{"formula": "MnPt5Zn4", "sg": "P4/mmm", "xc": "DFT (PBEsol)", "elastic constant C44 [GPa]": 93.57, "ν_H": 0.337, "longitudinal sound speed in the polycrystalline material [km/s]": 4.429, "polycrystalline transverse sound velocity [km/s]": 2.197, "elastic-constant Debye temperature T_D [K]": 304.3}
{"formula": "MnFe8Ni3", "sg": "Pmmm", "case": "at p = 7.5 GPa", "xc": "DFT (PBEsol)", "volume [Å3/atom]": 10.7}
{"formula": "VAu2", "sg": "Immm", "xc": "PET-OMat-S (machine-learned potential)", "remark": "not the ground state; doubtful: it relaxed to a cell whose proportions differ from the given one's by over 8%; without LO-TO splitting", "highest-frequency Γ mode without LO–TO splitting [cm-1]": 189}
{"formula": "L21 Ni2CuSn", "case": "strained +4.5% in shear between [110] and [001]", "xc": "v2-sregTM", "calculated VBM–CBM gap [eV]": 0.00}
{"formula": "MoPd", "sg": "Pm-3m", "xc": "DFT (PBEsol)", "formation energy from the elements [eV atom⁻¹]": 0.45}
{"formula": "VNi3Se4", "sg": "P-42m", "xc": "PET-OMat-S (machine-learned potential)", "lowest optical phonon frequency at Γ (imaginary shown as negative) [cm-1]": 57.41}
{"formula": "Co8NiAg", "sg": "P3m1", "case": "+3% equibiaxial strain in (11-20), other strain components zero", "xc": "EAM (force field)", "total energy per atom referenced to zero strain [meV/atom]": 22.82, "direction-averaged in-plane stress σ_ip (positive for tension) [GPa]": 9.646}
{"formula": "Rb2CoF4", "sg": "I4/mmm", "case": "[110] axis strained uniaxially by +2%", "xc": "r2SCAN meta-GGA", "mean ε_trans [%]": -0.502}
{"formula": "AgPtCu2", "sg": "P2/c", "case": "+2% equibiaxial strain in (001), other strain components zero", "xc": "EAM (force field)", "total energy per atom referenced to zero strain [meV/atom]": 9.331, "direction-averaged in-plane stress σ_ip (positive for tension) [GPa]": 5.135}
{"formula": "Al5As3Se3", "sg": "Pmm2", "case": "at p = 1.5 GPa", "xc": "HSE06 hybrid DFT", "unit-cell edge length a [angstrom]": 3.916, "length of lattice vector b [angstrom]": 11.73, "c lattice constant [angstrom]": 5.608, "mass density [g cm⁻³]": 3.846, "average nearest-neighbour interatomic distance [angstrom]": 2.387, "smallest first-neighbour distance of arsenic [angstrom]": 2.425}
{"formula": "Mn3Sn", "sg": "Pm-3n", "measured": "Mn3Sn (P63/mmc): ordered moment 2.54 μB (single crystal, for Mn, single-crystal neutron diffraction at 300 K)", "xc": "r2SCAN+rVV10", "remark": "not the ground state", "density of states N(E) averaged over approximately E_F ± 0.2 eV [states/eV per atom]": 0.595, "near-E_F spin polarization [%]": -65.55, "maximum atom-resolved spin moment [Bohr magnetons]": 3.811}
{"formula": "Rb2NiF5", "sg": "P4/mmm", "case": "AFM stacking of FM (100) layers", "xc": "HSE06 hybrid DFT", "calculated VBM–CBM gap [eV]": 2.78}
{"formula": "NaLu2NbO6", "sg": "P21/c", "xc": "DFT (PBEsol)", "average distance from the Na site to its 6 nearest neighbors [angstrom]": 2.343}
{"formula": "Hg3STe2", "sg": "Imm2", "xc": "DFT (PBEsol)", "bulk modulus [GPa]": 46}
{"formula": "C11H24Cl6Al2Te2", "sg": "P-1", "xc": "r2SCAN+D3(BJ)", "calculated E_g^dir [eV]": 4.429}
{"formula": "CsHgNO3Cl2", "sg": "P63/mmc", "case": "+1% biaxial strain in the (10-10) plane", "xc": "HSE06 hybrid DFT", "volume [Å3/atom]": 24.1}
{"formula": "KB2BiO6", "sg": "R-3", "xc": "SevenNet-0 (machine-learned potential)", "formation energy from the elements [eV atom⁻¹]": -1.86}
{"formula": "MgHf4TiNi6", "sg": "Imm2", "case": "(001)-plane biaxial strain: +0.5%", "xc": "CHGNet 0.3.0 (machine-learned potential)", "total energy per atom referenced to zero strain [meV/atom]": 0.298, "direction-averaged in-plane stress σ_ip (positive for tension) [GPa]": 0.550}
{"formula": "CaCrO2", "sg": "P4/mmm", "xc": "SCAN", "remark": "not the ground state", "density of states N(E) averaged over approximately E_F ± 0.2 eV [states/eV per atom]": 0.201, "average electron speed at the Fermi level [10⁵ m/s]": 4.184, "near-E_F spin polarization [%]": 16.95, "maximum atom-resolved spin moment [Bohr magnetons]": 3.033}
{"formula": "NbRu4Mo5", "sg": "P4/mmm", "xc": "HSE06 hybrid DFT", "density of states N(E) averaged over approximately E_F ± 0.2 eV [states/eV per atom]": 0.630}
{"formula": "La3Au2Sn4", "sg": "C2/m", "xc": "DFT (PBEsol)", "formation energy from the elements [eV atom⁻¹]": -0.80}
{"formula": "CoAu2Sn2", "sg": "P3m1", "xc": "DFT (PBEsol)", "volume [Å3/atom]": 19.0}
{"formula": "ordered Ni2Sn0.5Si0.5O4", "sg": "F-43m", "case": "++−− spin pattern", "xc": "DFT-LDA", "maximum atom-resolved spin moment [Bohr magnetons]": 1.479, "energy relative to the FM-initialized state [meV per Ni atom]": 21.93}
{"formula": "CoAg", "sg": "R-3m", "xc": "DFT-LDA", "volume [Å3/atom]": 13.2}